According to LDA, PdNi₂Ga in P4/mmm has a net magnetic moment μ of 0.15 μ_B/atom. Experiment gives unstrained FeCo2Ga (Fm-3m) a saturation moment per atom of 1.292 μB. According to PBEsol, L21 FeCo₂Ga (+1.5% uniaxial deformation along [111], cell otherwise fixed) has a net magnetic moment μ of 1.25 μ_B/atom.